Within DFT (PBEsol), Sc2FeIr (space group P4/mmm) is found to have a second-order elastic constant C12 of 96.02 GPa, a second-order elastic constant C13 of 103.7 GPa, a second-order elastic constant C33 of 253.0 GPa, a second-order elastic constant C44 of 72.53 GPa, a largest atomic spin magnetic moment of 0.732 μ_B and a Voigt-Reuss-Hill Poisson ratio ν_VRH of 0.294.

Within PET-OMat-S+D3(BJ) (machine-learned potential), C17H15NO4 (space group P1) is found to have a volume of 9.2 Å3/atom. When it is measured, the volume is 10.02 Å³/atom (293 K, diffraction).

Within WC, Hf2CSe MAX phase (ε_biax = +2.4% in the (0001) plane) is found to have a density of electronic states g(E) within roughly 0.2 eV on either side of the Fermi level of 0.184 states/eV per atom.

Gd2Sc2O (space group P4/mmm) (at 8 GPa) was studied in PBEsol+SOC, where its density of electronic states g(E) within roughly 0.2 eV on either side of the Fermi level equals 0.893 states/eV per atom, its largest atomic spin magnetic moment equals 6.782 μ_B and its largest absolute orbital contribution to an atom's magnetic moment equals 0.042 μ_B.

In3GaTeSe2S (space group P2/m) ([100], [010] shear strain component = +1.5%) was studied in HSE06+D3, where its calculated smallest valence-to-conduction band gap at the same k-point equals 1.191 eV, its strain energy equals 0.508 meV atom⁻¹ and its shear stress σs equals 0.369 GPa.

4H-ZnS was studied in HSE06@PBE, where its calculated band-gap energy equals 3.44 eV. When it is measured, the band gap is 3.85 eV (4H).

Cu4Hg2SnGeTe8 (space group Amm2) was studied in revM06, where its calculated band-gap energy equals 1.71 eV.

Within r2SCAN+D3(BJ), Bi3SbSeTe5 (space group R3m) (ε_biax = +3% in the (0001) plane) is found to have a strain energy of 12.64 meV atom⁻¹ and a mean in-plane stress (negative in compression) of 1.965 GPa.